First-principles data

Within r²SCAN, Sr3Pd3Si in P-1 is found to have a unit cell dimension a of 4.368 Å, a b lattice parameter of 6.154 Å and a lattice constant c of 14.54 Å. Within r²SCAN, alpha-vanadium pentoxide is found to have a unit cell dimension a of 3.541 Å, a b lattice parameter of 11.52 Å and a lattice constant c of 4.371 Å. Experiment gives it a = 11.512, b = 4.371, c = 3.564 Å (alpha, orthorhombic layered, Pmnm setting, X-ray diffraction, on the paper's own axes).